Calculated properties

MgCd₅ (P6̄2m, #189)
functional: PET-OMAD-S (machine-learned potential)
remark: doubtful: it relaxed to a cell whose proportions differ from the given one's by over 8%
ΔH_mix from the P63/mmc end members Cd and Mg: -48.05 meV/atom

tetragonal lead titanium oxide (P4mm, #99), under an applied pressure of 5 GPa
functional: PET-OMAD-S (machine-learned potential)
bulk modulus: 143 GPa
lab value: PbTiO3 (tetragonal perovskite, P4mm) at ambient pressure: bulk modulus 85.7 GPa (X-ray diffraction)

B2 PdCu
functional: SevenNet-0 (machine-learned potential)
remark: without LO-TO splitting
highest-frequency Γ mode without LO–TO splitting: 195 cm^-1

zinc-blende BP (F-43m)
functional: DFT (PBE)
calculated minimum direct band gap: 3.401 eV
lab value: BP (F-43m): smallest direct gap 4.25 eV (film, photo- and electroreflectance)

TiWN₂ (P6̄m2, #187)
functional: PET-OMAD-S (machine-learned potential)
elastic stiffness c44: 192.1 GPa
Poisson's ratio from the Hill-averaged bulk and shear moduli: 0.221
polycrystalline longitudinal sound velocity: 7.242 km/s
polycrystalline transverse sound velocity: 4.333 km/s
elastic Debye temperature θD: 668.2 K

rock-salt magnesium selenide
functional: DFT-LDA
calculated minimum direct band gap: 2.379 eV
lab value: MgSe (zinc blende, F-43m): band gap 4.05 eV (300 K)

rock-salt sodium fluoride (Fm3̄m, #225), ε_biax = -0.5% in the (001) plane
functional: DFT (PBEsol)
V/N: 12.4 Å³/atom
lab value: unstrained NaF (Fm-3m): volume 12.49 Å³/atom (341 K, diffraction)

Ba₂LaSbO₆ (R3̄, #148)
functional: DFT (PBEsol)
density: 6.595 g/cm³
mean NN distance: 2.186 Å
lattice parameter a: 6.114 Å
unit cell dimension c: 14.73 Å
average nearest-neighbor distance at the 6-coordinate Sb site: 2.008 Å

AlBP2 (P-4m2), -2.25% biaxial strain in the (110) plane
functional: DFT (PBEsol)
remark: without LO-TO splitting
highest-frequency Γ mode without LO–TO splitting: 680 cm^-1

copper dialuminide (P4/mmm, #123), same cell size and shape as IrAl₂
functional: r2SCAN meta-GGA
calculated electronic band gap: 0.00 eV
lab value: unstrained CuAl2 (CuAl2 type, I4/mcm): band gap 0 eV (a metal, no gap)

rock-salt AgBr (Fm-3m)
functional: DFT (PBEsol)
VRH shear modulus G: 10.47 GPa
polycrystalline Young's modulus (Hill): 29.46 GPa
elastic stiffness c11: 78.05 GPa
elastic stiffness c12: 39.71 GPa
elastic stiffness c44: 6.82 GPa
maximum phonon frequency at Γ (simulation cell): 134.6 cm^-1
lab value: shear modulus 8.8 GPa, Young's modulus 24.7 GPa, C11 56.3 GPa (bromyrite, single crystal, 299 K), C12 32.7 GPa (NaCl type, single crystal, 300 K), C44 7.2 GPa (single crystal, 293 K, ultrasonic)

tantalum monophosphide (I4₁md, #109), under an applied pressure of 8 GPa
functional: PET-OMAD-S (machine-learned potential)
remark: without LO-TO splitting
highest-frequency Γ mode without LO–TO splitting: 414 cm^-1
lab value: TaP (I41md) at ambient pressure: highest zone-centre phonon 411 cm⁻¹ (single crystal, Raman at room temperature)